formula & space group & system & theory & remark & result & expt. \\
\hline
Li2IrReO6 & R3 & under biaxial strain of -1% in the (0001) plane & GGA-PBEsol & - & lattice constant a 5.012 angstrom; lattice parameter c 13.47 angstrom; ρ 8.304 g cm⁻³; mean nearest-neighbor separation 1.916 angstrom; smallest first-neighbour distance of lithium 1.923 angstrom; maximum distance from Li to its first-shell neighbors 1.931 angstrom & - \\
Nb6AlSb & Pm-3 & - & optB88-vdW & doubtful: it includes the strain energy of another functional's geometry & heat of formation -0.1 eV/atom & - \\
FeNbSe4 & P-6m2 & - & r²SCAN & - & magnetization M 0.3 μB/atom & - \\
Ga3AlO6 & R3 & - & PBE0@PBE & - & theoretical direct gap E_g,dir 5.542 eV & Al0.5Ga1.5O3 (alloy, monoclinic beta, C2/m): band gap 5.15 eV (film, XPS energy loss onset) \\